Calculated properties

| crystal | symmetry | system | functional | remark | result | observed |
|---|---|---|---|---|---|---|
| tetragonal TbNi2Sn2 | P4/nmm | - | r2SCAN | 4f moments left out | magnetization M 0.0 μB per atom | - |
| defect chalcopyrite ZnGa2Se4 | - | temperature: 300, bands: hse06, carriers: holes, doping: 19 | phonons at Γ and the response to a field (r2SCAN) | - | static dielectric constant used in AMSET 9.8; effective POP energy 29 meV | - |
| orthorhombic RbSb3Se5 | Pnma | - | r2SCAN+rVV10 | - | ΔEf -0.5 eV per atom | - |
| La5Mg2Be4Si6 | Pmmm | - | r2SCAN | - | calculated density 4.45 g/cm³; E_coh per atom 4.48 eV per atom | - |
| tetragonal LaAu2Si2 | I4/mmm | - | r2SCAN | - | calculated density 9.99 g/cm³; energy relative to competing phases -33 meV per atom; E_coh per atom 4.70 eV per atom; density of states at the Fermi level 0.26 per eV per atom | - |
| orthorhombic KLaRhH6 | Pmmm | - | r2SCAN+rVV10 | - | calculated density 4.46 g/cm³; energy relative to competing phases 52 meV per atom; E_coh per atom 3.27 eV per atom; density of states at the Fermi level 0.07 per eV per atom | - |
| monoclinic Na2CaSiO4 | Pc | - | PBEsol | - | maximum thickness-shear mode (TSM) coupling k² 22.1 %; maximum e31,f 0.85 C/m²; largest ratio of the squared effective piezoelectric coefficient e31,f to the absolute permittivity 11.1 GPa | - |
| HfCuSiAs | P4/nmm | - | r2SCAN+rVV10 | - | maximum plasma frequency over all directions 4.15 eV; difference between the maximum and minimum plasma frequencies 2.14 eV | - |
| fergusonite YNbO4 | - | - | r2SCAN+rVV10 | - | dn_avg/dP 3.21 10⁻³ per GPa; maximum stress-optic constant C 10.1 per TPa; maximum M2 (longitudinal acoustic mode) 2.36 10⁻¹⁵ s³/kg; maximum Brillouin figure of merit n⁷p²/(ρv) 208.6 10⁻⁹ m² s/kg | - |
| tetragonal LaPd2B2C | I4/mmm | - | r2SCAN | - | calculated density 7.93 g/cm³; energy relative to competing phases 29 meV per atom; E_coh per atom 5.93 eV per atom; density of states at the Fermi level 0.32 per eV per atom | - |
| tetragonal CaOs2Si2 | I4/mmm | - | r2SCAN | - | magnetization M 0.0 μB per atom | - |
| warwickite MgGaO(BO3) | - | - | r2SCAN | - | volume 9 Å3/atom | - |
| monoclinic Li2NiP2 | P21/c | - | r2SCAN | - | magnetization M 0.0 μB per atom | - |
| orthorhombic Hg2CdBr6 | C222 | - | r2SCAN+rVV10 | - | calculated density 5.62 g/cm³; E_coh per atom 1.95 eV per atom | - |
| trigonal NiAuCrS3 | P3m1 | - | r2SCAN | - | calculated density 6.41 g/cm³; energy relative to competing phases 33 meV per atom; E_coh per atom 4.04 eV per atom | - |
| orthorhombic YFeSi2 | Cmcm | - | r2SCAN | - | maximum local magnetic moment 2.60 μ_B; saturation magnetization 0.00 T; absolute spin polarisation at the Fermi level 0.0 %; energy of the lowest non-ferromagnetic order relative to the ferromagnetic state -7 meV per magnetic atom | - |
| tetragonal CuGaAl | P4mm | - | r2SCAN | - | magnetization M 0.0 μB per atom | - |
| trigonal ScGaN2 | P3m1 | - | r2SCAN+rVV10 | - | ΔEf -1.3 eV per atom | - |
| tetragonal IrOF4 | I4/m | - | r2SCAN+D4 | - | volume 13 Å3/atom | - |
| rhombohedral LiIrO3 | R3c | - | r2SCAN | - | spectral width of the transparent region above the lowest plasmon frequency 0.00 eV; hyperbolic bandwidth 0.00 eV; chroma C* 29; lightness L* 43; CIE a* 16; CIE 1976 colour parameter b* -25 | - |
| monoclinic Sr2MgUO6 | P21/c | - | r2SCAN | - | κL,max/κL,min (r2SCAN, 300 K) 1.1; smallest principal value of the lattice thermal conductivity tensor at 300 K calculated with the r²SCAN functional 3.20 W/m-K; mean relative phonon linewidth at 300 K (r2SCAN) 3.1 %; largest eigenvalue of κ_lat (r2SCAN, phonon BTE, T = 300 K) 3.65 W/m-K; thermal-conductivity-weighted median phonon mean free path at 300 K from r2SCAN BTE calculations 24.6 nm; isotope-pure κph at T = 300 K, averaged over directions (BTE, r2SCAN) 3.40 W/m-K | - |
| cubic Cu2MnIn | Fm-3m | - | r2SCAN | - | volume 15 Å3/atom | volume 14.80 Å³/atom (diffraction) |
| trigonal WS2 | P31m | - | HSE06, on the structure from r2SCAN+rVV10 | - | high-frequency dielectric constant (HSE06) 15.92 | WS2 (3R, R3m): electronic permittivity 6.8 (along c, 77 K, derived from reflectance at 0.83 um, liquid-nitrogen temperature) |
| monoclinic CaPO3F | C2/m | - | r2SCAN | - | volume 13 Å3/atom | - |